Within HSE06@PBE, a sheet of GeS (+1.5% biaxial strain in its plane) (remark: doubtful: the step to a band edge, which was taken from another method's bands, may not hold here) is found to have a calculated E_gap of 2.6 eV.

Within DFT (LDA), Al3PAs2 (P3m1, #156) is found to have a calculated E_gap of 1.3 eV.

ordered Cd0.5Hg0.5Se (P-4m2, #115) was studied in PBEsol0, where its calculated E_gap equals 0.9 eV.

Within DFT (PBEsol), M'-yttrium orthotantalate (biaxial ε∥ = -3.6%, (001) plane) is found to have a calculated E_gap of 4.0 eV. In experiments on YTaO4 (P2/c), the optical gap is 5.1 eV (at an unstated temperature, from absorption and luminescence, on a powder).